Simulation summary

compound, space group, system, functional, remark, computed band gap [eV], experimental value
In2BP3O12, P6_3/m, on the r2SCAN structure, HSE06 with spin-orbit coupling, -, 6.0, -
Tl6SI4, P4/mnc, on the r2SCAN+rVV10 structure, DD-r2SCANH with spin-orbit coupling, -, 2.2, band gap 2.1 eV
molybdenum pentafluoride, C2/m, -, HSE06+D3, D3 may have made this false, 2.5, -
silicon, -, on the r2SCAN structure, B3LYP, -, 1.8, band gap 1.11 eV (cubic)
KYbSiS4, P21, on the r2SCAN structure, r2SCANh, -, 1.1, KYbSiS4 (monoclinic): band gap 2.34 eV (single crystal)
thallium gallium telluride, I4/mcm, -, B3LYP, -, 1.6, band gap 0.84 eV (thermal gap from electrical transport)
Cs4GeP4Se12, Pca2_1, -, B3LYP, it relaxed far from the starting structure, 2.7, Cs4GeP4Se12 (orthorhombic): band gap 2.0 eV
ytterbium hexaboride, Pm-3m, -, r2SCANh, -, 0.0, "band gap 0.32 eV (cubic hexaboride (CsCl-type arrangement), single crystal, 30 K, ARPES with K-dosing and non-parabolic dispersion fits)"
H3PO4, P21/c, -, r²SCAN, -, 6.7, -
CdCeCsSe3, Cmcm, -, B3LYP, -, 3.3, band gap 2.4 eV (orthorhombic)
In2Li2SiS6, Cc, on the r2SCAN structure, HSE06, -, 3.3, band gap 3.61 eV (powder)
Cs2HgCl4, Pnma, -, PBE0, -, 5.2, -
rock-salt potassium bromide, Fm-3m, on the r2SCAN+rVV10 structure, "G0W0 from r2SCAN, plus r2SCAN's shift by spin-orbit coupling", -, 7.4, band gap 7.6 eV
rock-salt strontium selenide, Fm-3m, -, LAK, -, 2.9, "band gap 3.81 eV (NaCl structure, 2 K, indirect, X-Gamma)"
niobium pentabromide, P-1, on the r2SCAN+rVV10 structure, HSE06, -, 2.4, NbBr5 (phase not stated): band gap 2.0 eV
AuTeI, P2_1/c, on the r2SCAN+rVV10 structure, G0W0 from r2SCAN, -, 1.5, "optical gap 0.9 eV (approximate value, spectral reflectance)"
copper hydride, P6_3mc, -, r²SCAN, -, 0.8, -
ilmenite sodium bismuthate, R-3, on the r2SCAN structure, an optimally tuned hybrid with spin-orbit coupling, -, 3.2, band gap 2.53 eV
Sr2Si5N8, Pmn2_1, -, HSE06, -, 4.5, "optical gap 4.4 eV (approximate, reflection spectrum)"
MnP-type iridium monosilicide, -, -, HSEsol, -, 0.0, -
monoclinic zinc diarsenide, -, on the r2SCAN structure, PBE0, -, 1.5, "band gap 1.05 eV (monoclinic, exciton optical spectroscopy)"
lithiophilite (lithium manganese phosphate), -, -, HSE06+D3, D3 may have made this false, 5.4, -
perovskite potassium copper fluoride, I4/mcm, -, PBEsol, -, 0.1, -
RbTiO(PO4), Pna21, -, r2SCAN0, -, 6.0, "optical gap 3.22 eV (along c, polarized transmission)"